First-principles data

wolframite indium orthotantalate (P2/c, No. 13) by HSE06 hybrid DFT => calculated least direct gap 5.53 eV, density 8.25 g/cm³, energy above competing phases -54 meV/atom
FeV2O6 (C2/m) by r2SCAN+U => density 4.13 g/cm³
(11-3)-oriented Ca2 O6 Ru1 Ti1 surface (P2_1/c, No. 14) by r2SCAN meta-GGA => surface energy 1.32 J/m2
Cr1 Sn15 Te16 (Im-3m, No. 229) by r2SCAN+rVV10 => net magnetic moment 0.13 μB/atom
KV3O7 (C2/m) by r2SCAN meta-GGA => formation energy -2.60 eV/atom
B4 C16 Ir1 N16 Zn1 (C2/m, No. 12) by r2SCAN+rVV10 => density 2.12 g/cm³, energy above competing phases 598 meV/atom, cohesive energy 5.90 eV/atom
Au1 Ge2 Sr2 (C2/m, No. 12) by DFT-LDA => density 7.02 g/cm³, energy above competing phases 17 meV/atom, states at Fermi level 0.38 per eV per atom
Hf2 O6 Ti1 (Pbcn, No. 60), neutral missing hafnium atom (V_Hf) by r2SCAN meta-GGA => change of the net moment by a vacancy 0.00 μB
Cd2 Ge1 P4 Si1 (I-4, No. 82) by the study of doping limits (r2SCAN, against HSE06's band edges) => n-type doping limit below the conduction-band bottom 0.28 eV, p-type doping limit above the valence-band top 0.03 eV, higher doping limit 0.28 eV
Mg2Ga2O5 (Ima2), (010) surface by r2SCAN+rVV10 (remark: about 0.5 eV less on a face of like energy) => semilocal electron affinity 4.44 eV, semilocal ionisation energy 7.15 eV
(011)-oriented orthorhombic triiron boride surface (Pnma, No. 62) by RPBE => adsorption energy of N by RPBE -0.71 eV
As1 Ca16 Cr15 O48 (P-1, No. 2) by r2SCAN+U => density 4.48 g/cm³, energy above competing phases 51 meV/atom
BiSiTe3 (R-3) by HSE06+D3 => calculated band gap 1.07 eV; vs measured: band gap 0.25 eV (infrared absorption edge)
Nb4 Rh1 (R-3m, No. 166), interstitial helium (He_i) by r2SCAN meta-GGA (remark: in a cell of 20 atoms) => binding energy of one added He atom -3.75 eV, volume that one added He atom takes up 7.4 Å³
calcium tellurite (P2_1, No. 4) by HSE06 hybrid DFT => calculated least direct gap 4.42 eV
Ge1 Nb1 Se1 (P4/nmm, No. 129) by r2SCAN meta-GGA => net magnetic moment 0.00 μB/atom